{"compound": "L21 Ni2VGa", "method": "GGA-PBE", "cell parameter a [Å]": 5.804, "expt.": "a = 5.806 Å (diffraction)"}
{"compound": "O'3-NaNiO2", "space_group": "C2/m", "method": "GGA-PBEsol", "calculated energy gap [eV]": 0.1}
{"compound": "B2 RhGa", "method": "r²SCAN0", "enthalpy of formation [eV/atom]": -1.0, "expt.": "formation enthalpy -146.4 kJ/mol (powder, high-temperature direct synthesis calorimetry)"}
{"compound": "rock-salt VN", "space_group": "Fm-3m", "method": "PBE0", "site-resolved spin magnetic moment of V [μ_B]": 1.35}